Computed values

Crystal	Symmetry	Case	Theory	Remark	Average volume per atom [A^3/atom]	lab value
ScGe2SbS5	P3m1, No. 156	-	rev-vdW-DF2	-	21.4	-
BST50	Amm2, No. 38	-	SevenNet-0 (machine-learned potential)	-	12.9	-
paraelectric hexagonal YMO	-	+2% biaxial strain in the (10-10) plane	PET-OMat-S (machine-learned potential)	-	13.1	unstrained YMnO3 (P63cm): volume = 12.37 Å³/atom (180 K, diffraction)
Ni2CuZn3	P4/mmm	-1% biaxial strain in the (110) plane	DFT (PBEsol)	-	11.7	-
Li2HCl	R-3m, No. 166	+3% uniaxial strain along [1-100]	r2SCAN meta-GGA	-	13.3	-
Ga2AsBi	P-4m2	-	AM05	-	27.7	-
K2GaBO4	F-43m, No. 216	at 2.5 GPa	PET-OMAD-S (machine-learned potential)	-	13.2	-
zinc silicon nitride	P3m1, No. 156	+2% uniaxial strain along [0001]	PET-MAD-S 1.6 (machine-learned potential)	-	10.6	-
LiCrS2	C2/m, No. 12	-	DFT (PBEsol)	-	14.9	LiCrS2 (P-3m1): volume = 15.57 Å³/atom (diffraction)
CuSrH3	Pm-3m	-	DFT (PBE)	-	10.7	-
cubic cesium tin tribromide	-	at 0.5 GPa	PET-OMat-S (machine-learned potential)	-	40.1	-
Pr2FeS4	R-3m, No. 166	-	DFT (PBE)	-	25.9	-
kesterite-type copper zinc tin sulfide	-	-1% biaxial strain in the (001) plane	CHGNet 0.3.0 (machine-learned potential)	-	20.3	unstrained Cu2ZnSnS4 (I-4): volume = 20.02 Å³/atom (293 K, diffraction)
Y3LuO6	R3, No. 146	+3.6% biaxial strain in the (0001) plane	DFT (PBE)	-	15.1	-
InGa4P2Sb3	R3m, No. 160	-	DFT (PBEsol)	-	26.2	-
Al5P3Sb2	R3m, No. 160	-	DFT (PBE)	-	24.3	-
Hf4Sn3	P6/mmm, No. 191	-	PET-OMat-S (machine-learned potential)	-	22.3	-
Pd3Cu3Sn2	R-3m, No. 166	-	DFT (PBE)	-	15.8	-
Sc5Sn3	P63/mcm, No. 193	-	DFT (PBEsol)	-	22.6	volume = 22.85 Å³/atom (diffraction)
Au3Ag2Sn	C2/m	-0.5% biaxial strain in the (001) plane	PET-MAD-S 1.6 (machine-learned potential)	-	18.6	-
Sn2GeSb	Cm, No. 8	-	PBE+D3	-	26.4	-
CdZnSnO4	Pmc21, No. 26	at 4 GPa	MACE-MPA-0+D3(BJ) (machine-learned potential)	-	11.7	-
B4N3Sb	Imm2, No. 44	-	PBE+D3(BJ)	-	13.4	-
AgPdNi2Si4	Pm, No. 6	-	SevenNet-0 (machine-learned potential)	doubtful: it relaxed to a cell whose proportions differ from the given one's by over 8%	14.0	-
HgZnTe2	P-4m2, No. 115	-2.25% uniaxial strain along [110]	PBE+D4	-	31.8	-
NbAl12	Im-3, No. 204	-	MACE-MPA-0 (machine-learned potential)	-	16.9	-
normal spinel magnesium orthotitanate	-	at 7.5 GPa	DFT (PBE)	-	10.3	-
C15 CaRh2	-	at 5 GPa	WC	-	16.8	-
AlTaRuCo5	Pmm2	-	MACE-MPA-0 (machine-learned potential)	-	12.3	-
Ba2NBr	R-3m	-	DFT (PBEsol)	-	28.7	-
SnGe3Si2N8	Pm, No. 6	-0.5% biaxial strain in the (001) plane	DFT (PBE)	-	12.5	-
PbTiO2S	P4/mmm, No. 123	at 2.5 GPa	PET-OMat-S (machine-learned potential)	-	15.4	-